DFT results

Ag2MnF6 [C2/m, monoclinic], O_F (site 2 of 2), dopant: O, 16.7%
functional: PBE0
remark: doubtful
computed widest DOS gap near the Fermi level EF: 1.760 eV
computed energy gap between occupied and unoccupied states: 1.760 eV

Ba2Cu3VS6 [C2/c, monoclinic], Cl_S (4-fold site), 1-in-12 replacement
functional: B3PW91
computed widest DOS gap near the Fermi level EF: 1.695 eV
computed energy gap between occupied and unoccupied states: 1.695 eV
net μ_spin per cell: 1 Bohr magnetons
highest spin moment of any atom: 1.071 Bohr magnetons

tungsten sulfoselenide (WSeS) [P-6m2, hexagonal], W_S^{×}, supercell of 24 atoms
functional: HSE06
computed widest DOS gap near the Fermi level EF: 0.702 eV
computed energy gap between occupied and unoccupied states: 0.702 eV
net μ_spin per cell: 2 Bohr magnetons
highest spin moment of any atom: 1.842 Bohr magnetons
measured: WSeS (P3m1): optical gap = 1.9 eV (film, 1 layer, 0 K, photoluminescence)

Ga4Al2P3Sb3 [Pm, monoclinic]
functional: r2SCANh+SOC
computed widest DOS gap near the Fermi level EF: 0.394 eV
computed energy gap between occupied and unoccupied states: 0.394 eV

MgZn2Te3 [I-4m2], neutral F interstitial, 30-atom cell
functional: PBEsol
computed widest DOS gap near the Fermi level EF: 1.437 eV
computed energy gap between occupied and unoccupied states: 0.000 eV

lanthanum fluorosulfide (LaSF) [P63/mmc, hexagonal], V_S^{×}, supercell of 24 atoms
functional: PBEsol
computed widest DOS gap near the Fermi level EF: 1.913 eV
computed energy gap between occupied and unoccupied states: 0.000 eV
measured: undoped LaSF (P4/nmm): optical gap = 2.8 eV (at an unstated temperature)

InGa2AlAs4 [I-4, tetragonal], In_i^{×}, supercell of 40 atoms
functional: AM05
computed widest DOS gap near the Fermi level EF: 0.408 eV
computed energy gap between occupied and unoccupied states: 0.000 eV

CaAl2S2Se2 [Cccm]
functional: HSE06
computed widest DOS gap near the Fermi level EF: 4.304 eV
computed energy gap between occupied and unoccupied states: 4.304 eV

Sr3PbTe4 [P4/mmm, tetragonal], Sr_Pb^{×}, supercell of 32 atoms
functional: HSE06
computed widest DOS gap near the Fermi level EF: 2.080 eV
computed energy gap between occupied and unoccupied states: 2.080 eV

calcium hafnium sulfide (CaHfS3) [Pnma, orthorhombic], Bi_Hf, 1-in-8 replacement
functional: LDA
computed widest DOS gap near the Fermi level EF: 1.358 eV
computed energy gap between occupied and unoccupied states: 0.000 eV

AgTlGeF6 [F-43m, cubic], Ag_Tl^{×}, supercell of 36 atoms
functional: HSE06@PBE
computed widest DOS gap near the Fermi level EF: 4.862 eV
computed energy gap between occupied and unoccupied states: 4.862 eV

Ge7SSe2Te4 [Cm, monoclinic], V_Ge^{×} (site 4 of 7), supercell of 42 atoms
functional: HSE06
computed widest DOS gap near the Fermi level EF: 0.580 eV
computed energy gap between occupied and unoccupied states: 0.000 eV

SrScAgTe3 [P21/m, monoclinic], Mg_Ag, 1-in-4 replacement
functional: HSE06
computed widest DOS gap near the Fermi level EF: 1.185 eV
computed energy gap between occupied and unoccupied states: 0.000 eV

CaLa2HfO6 [R3, rhombohedral], Bi_Hf, 1-in-4 replacement
functional: PBEsol
computed widest DOS gap near the Fermi level EF: 2.758 eV
computed energy gap between occupied and unoccupied states: 0.131 eV

ScIn3GaN5 [Imm2, orthorhombic], Ge_In (site 1 of 3), 1-in-15 replacement
functional: r2SCAN+rVV10
computed widest DOS gap near the Fermi level EF: 0.652 eV
computed energy gap between occupied and unoccupied states: 0.000 eV

rutile-type silica, H_O, dopant: H, 25%
functional: HSE06
computed widest DOS gap near the Fermi level EF: 3.357 eV
computed energy gap between occupied and unoccupied states: 0.000 eV
measured: undoped SiO2 (P42/mnm): optical gap = 8.75 eV (single crystal, 290 K, optical absorption threshold)

K2ScTlI6 [R3], Se substituting for I (site 2 of 2), 1 in 24
functional: HSE06
computed widest DOS gap near the Fermi level EF: 1.631 eV
computed energy gap between occupied and unoccupied states: 1.546 eV
net μ_spin per cell: 1 Bohr magnetons
highest spin moment of any atom: 0.500 Bohr magnetons

delafossite ScCuO2 [R-3m], Si substituting for O, 1 in 14
functional: HSE06
computed widest DOS gap near the Fermi level EF: 1.419 eV
computed energy gap between occupied and unoccupied states: 0.695 eV
measured: undoped ScCuO2 (3-layer polytype, R-3m): optical gap = 3.88 eV (powder, UV-vis absorption spectra)

Si13C [Imm2, orthorhombic], C_Si^{×} (site 3 of 7), supercell of 28 atoms
functional: HSE06
computed widest DOS gap near the Fermi level EF: 0.585 eV
computed energy gap between occupied and unoccupied states: 0.585 eV

Hf2ZrSiC4 [P3m1, trigonal], B_Si, 1-in-4 replacement
functional: HSE06
computed widest DOS gap near the Fermi level EF: 0.752 eV
computed energy gap between occupied and unoccupied states: 0.752 eV
net μ_spin per cell: 1 Bohr magnetons
highest spin moment of any atom: 0.302 Bohr magnetons

beta-Si3N4 [P63/m], Pb substituting for Si, 4.17% Pb
functional: HSE06
computed widest DOS gap near the Fermi level EF: 4.265 eV
computed energy gap between occupied and unoccupied states: 4.265 eV
measured: undoped Si3N4 (amorphous): band gap = 5.0 eV (approximate value)

BeZnSeTe [R3m, rhombohedral], Bi_Se, 1-in-7 replacement
functional: r2SCAN
computed widest DOS gap near the Fermi level EF: 1.204 eV

4H-tin disulfide, Mn_Sn, 1-in-18 replacement
functional: HISS
computed widest DOS gap near the Fermi level EF: 1.917 eV
computed energy gap between occupied and unoccupied states: 1.917 eV
net μ_spin per cell: 3 Bohr magnetons
highest spin moment of any atom: 3.691 Bohr magnetons
measured: undoped SnS2 (4-layer polytype, P63mc): band gap = 2.22 eV (optical absorption)

molybdenum triiodide (MoI3) [Pmmn, orthorhombic], Mo_I^{×} (site 2 of 4), supercell of 32 atoms
functional: rVV10
remark: doubtful
computed widest DOS gap near the Fermi level EF: 0.290 eV
computed energy gap between occupied and unoccupied states: 0.290 eV